First-principles data

According to HISS, the (110) facet of RuIr$_{3}$ (P4/mmm) (3.8 Å film) (remark: doubtful: it includes the strain energy of another functional's geometry) has a surface energy σ of 3.65 J/m².
According to SevenNet-l3i5 (machine-learned potential), K2MgSnTe4 (I-42m) has a Voigt–Reuss–Hill shear modulus of 6.95 GPa, a polycrystalline Young's modulus (Hill) of 18.36 GPa, a single-crystal elastic constant C11 of 25.83 GPa, a single-crystal elastic constant C12 of 12.49 GPa, a single-crystal elastic constant C13 of 9.63 GPa and a single-crystal elastic constant C33 of 41.27 GPa.
According to r2SCAN meta-GGA, the (010) facet of strontium zinc oxide (SrZnO$_{2}$) (Pnma) (8.3 Å film) has a CBM depth below vacuum of 2.27 eV.
According to BEEF-vdW, a neutral La vacancy defect (next to 6 B, 2 La and 12 Ni) in LaNi$_{3}$GaB (P-31m) (36-atom cell, from the pure elements) (remark: doubtful: it includes the strain energy of another functional's geometry) has a defect formation enthalpy ΔH$_{f}$ of 1.32 eV.
At the r2SCAN+D3(BJ) level, the (110) surface of Ti2ZnGe3 (Amm2) (7.7 Å film) shows a WF of 4.27 eV.
According to TM, a neutral As vacancy defect (site 2 of 2) in Ga$_{6}$P$_{2}$As$_{3}$Sb (Pmm2) (24-atom cell) has a calculated energy separation between the highest filled and lowest empty states of 0.000 eV.
At the HSEsol level, SrRuSi$_{3}$ (I4mm) shows a density of states within about 0.2 eV of the Fermi energy of 0.377 states/eV per atom.
At the DFT-LDA level, the (100) facet of MgCd$_{2}$Zn$_{2}$S$_{5}$ (Imm2) (7.9 Å film) (remark: doubtful: it includes the strain energy of another functional's geometry) shows a surface energy σ of 0.63 J/m².
At the r2SCAN meta-GGA level, a neutral Nb vacancy defect (site 4 of 4) in Nb$_{2}$WAlC$_{2}$ (P3m1) (48-atom cell) shows an average outward breathing displacement of the defect's nearest neighbours of 0.009 angstrom and a maximum host-atom displacement Δr$_{max}$ of 0.085 angstrom.
At the r2SCAN+SOC level, the (001) facet of V$_{11}$Ru (Immm) (6.2 Å film) (remark: doubtful: it includes the strain energy of another functional's geometry) shows a surface energy σ of 2.93 J/m².
According to HSE06 hybrid DFT, Ir$_{7}$SbSi$_{10}$ (P1) (far pair) (remark: doubtful: the cells may differ in a second way, such as a distortion that only some of them made, so their differences needn't come from the stated change) has a density of states within about 0.4 eV of the Fermi energy of 0.167 states/eV per atom.
At the GGA-PBEsol level, Pd$_{4}$Au$_{2}$Cu$_{5}$ (C2/m) shows an elastic Debye temperature θ$_{D}$ of 277.2 K.
According to HSE06 hybrid DFT, the (010) facet of Au$_{6}$Ag$_{5}$Sn (C2/m) (13.1 Å film) has a calculated band-gap energy of 0.00 eV.
According to AM05, the (010) facet of Y$_{4}$N$_{2}$Te$_{3}$ (C2/m) (8.1 Å film) has a VBM depth below vacuum of 3.95 eV.
At the AM05 level, a neutral Sb vacancy defect in Ba$_{4}$SbTe$_{2}$Br (I4/mmm) (40-atom cell, from the pure elements) (remark: doubtful) shows a defect formation enthalpy ΔH$_{f}$ of 4.06 eV.
At the SevenNet-0 (machine-learned potential) level, A15 Cr$_{3}$Pt (Pm-3n) shows a mean atomic volume of 12.8 Å^3/atom. When it is measured, the volume is 13.03 Å³/atom (diffraction).